Calculated properties

- Ti6Sb2O (C2/m): SevenNet-0 (machine-learned potential) lowest optical phonon at the zone centre (negative if imaginary) 73.20 cm⁻¹
- hcp argon: LDA calculated band gap 8.40 eV [experiment: Ar (Fm-3m): band gap = 14.16 eV (limit of the j=3/2 exciton series)]
- C4H4O2 (P21): HSE06+D3 volume 10.2 Å³ per atom [experiment: volume = 10.73 Å³/atom (262 K, diffraction)]
- C15 Cr2Zr (Fd-3m), (111)-plane biaxial strain: +3%: r2SCAN volume 15.2 Å³ per atom [experiment: unstrained Cr2Zr (Fd-3m): volume = 15.65 Å³/atom (diffraction)]
- C20H20S2 (P-1): r2SCAN+D3(BJ) (remark: doubtful) mean electron mass 2.33 electron masses
- Al3AuNb2 (R-3m): r2SCAN shear modulus (Hill average) 114.3 GPa, Young's modulus (Hill average) 279.0 GPa, elastic constant C11 306.2 GPa, elastic constant C12 78.87 GPa, elastic constant C13 94.07 GPa, elastic constant C33 355.3 GPa
- Ir2ZnAl (P4/mmm): GAM (remark: doubtful) density of states within about 0.4 eV of the Fermi level 0.324 states/eV per atom
- Mn2Ti (Fd-3m), parallel spins: r2SCAN density of states within about 0.2 eV of the Fermi level 0.667 states/eV per atom, spin polarisation near the Fermi level 78.22 %, largest spin moment on one atom 1.854 μB